Calculated properties

PBE gives rock salt BaS a mean atomic volume of 33 A^3/atom. Experimentally, it has a volume of 32.58 Å³/atom (diffraction).